Simulation summary

Crystal & Space group & Theory & Result & expt. \\
\hline
Cu2Se & P43212 & r2SCAN & ρ 6.98 g/cm^3; signed distance to the hull of all other phases (positive above) 64 meV/atom; cohesive energy (E_coh) 3.53 eV/atom & Cu2Se (phase not stated): density = 6.84 g/cm³ (294 K), cohesive energy = 3.34 eV per atom (heats of formation) \\
intermetallic SrBi5 & P4/mmm, No. 123 & r²SCAN, for the best-conducting or the mean polarisation & lowest plasmon energy for the electric field along the most conductive direction or averaged over directions 5.82 eV & - \\
intermetallic Li2Mg2In & R-3m, No. 166 & r2SCAN & width of the photon-energy range with indefinite permittivity 0.00 eV; CIELAB chroma C*_ab 7; CIE 1976 lightness (L*) 86; a* -4; b* color value (+ yellow, − blue) -6; lowest plasma energy E_p over electric-field directions 4.79 eV & - \\
beta-VO(PO4) & Pnma & r2SCAN & cell volume per atom 11.9 A^3/atom & volume = 11.87 Å³/atom (diffraction) \\
α-LiNH2 & - & r2SCAN & highest piezoelectric coupling k² for thickness-longitudinal vibration 0.3 %; e_33,max 0.09 C/m²; largest transverse piezoelectric stress coefficient e31,f of a film clamped in plane 0.22 C/m²; highest thin-film figure of merit for energy harvesting (e31,f²/ε) 0.9 GPa; piezoelectric d coefficient for hydrostatic loading 0.0 pC/N & - \\
NiGaSi2 & P3m1 & r²SCAN+rVV10 & net magnetic moment μ 0.00 μB per atom & - \\
CsLiHfSe3 (cesium lithium hafnium selenide) & Cmcm, No. 63 & r²SCAN+rVV10 & signed distance to the hull of all other phases (positive above) -1 meV/atom & - \\
K2Na(BF4)3 & P212121, No. 19 & r²SCAN, of the electrons alone, at long wavelengths & index of refraction 1.295; birefringence magnitude 0.001 & - \\
Ba6SnN2Te & P-6m2, No. 187 & HSE06 & calculated energy band gap 0.71 eV & - \\
SrAl4 & I4/mmm & r2SCAN & ρ 2.92 g/cm^3; signed distance to the hull of all other phases (positive above) -68 meV/atom; cohesive energy (E_coh) 3.49 eV/atom; Fermi-level density of states 0.25 per eV per atom & density = 2.948 g/cm³ (X-ray density) \\
Rb2ZnTiO4 (rubidium zinc titanium oxide) & P21, No. 4 & r2SCAN & cell volume per atom 17.1 A^3/atom & - \\
NaSr3F6 (sodium strontium fluoride) & R-3m, No. 166 & rev-vdW-DF2 & calculated energy band gap 0.00 eV & - \\
intermetallic Mg3Hg2 & P4/mbm, No. 127 & r2SCAN & ρ 7.28 g/cm^3; signed distance to the hull of all other phases (positive above) 29 meV/atom; cohesive energy (E_coh) 1.41 eV/atom; Fermi-level density of states 0.31 per eV per atom & - \\
RbNbWO6 (rubidium niobium tungsten oxide) & Imma, No. 74 & HSE06 & calculated energy band gap 4.09 eV & - \\
intermetallic BaMg2Cd4 & I4/mmm, No. 139 & r²SCAN+rVV10 & net magnetic moment μ 0.00 μB per atom & - \\
B2 MgAu & Pm-3m, No. 221 & r²SCAN, from the optical spectrum & Drude plasma frequency 9.00 eV & - \\
RbGdS2 (rubidium gadolinium sulfide) & R-3m, No. 166 & r²SCAN+rVV10 & net magnetic moment μ 0.00 μB per atom & - \\
Sn2SeBr2 & R-3m, No. 166 & r²SCAN+rVV10 & static relative permittivity 203.8 & - \\
RbWN2 & Fd-3m & PBEsol & cell volume per atom 20.4 A^3/atom & - \\
Ba3GeBr2 & Immm, No. 71 & r²SCAN+rVV10 & ρ 4.64 g/cm^3; signed distance to the hull of all other phases (positive above) -12 meV/atom; cohesive energy (E_coh) 3.90 eV/atom & - \\
Rb2H2TeSe & Pm & a fit to the RPA's screening (on r²SCAN's bands) & screening parameter μ 1.14 Å⁻¹ & - \\
YThSe2 (yttrium thorium selenide) & R-3m, No. 166 & r2SCAN & cell volume per atom 25.1 A^3/atom & - \\
ilmenite-type CdTiO3 & - & the Bethe-Salpeter equation (on r²SCAN's bands, from G0W0's gap) & calculated optical gap (first bright exciton, based on the G₀W₀ band gap) 4.43 eV & - \\
Hf3AsSe3 & P63/m, No. 176 & PBEsol & minimum directional plasma frequency 1.76 eV; maximum directional plasma frequency ω_p,max 2.61 eV; root-mean-square Fermi speed ⟨v_F²⟩^(1/2) 2.79 10⁵ m/s; product of bulk resistivity and electron mean free path 34.7 10⁻¹⁶ Ω m²; resistivity–mean free path product along the most favorable axis 20.2 10⁻¹⁶ Ω m²; resistivity × electron MFP, worst axis 54.4 10⁻¹⁶ Ω m² & - \\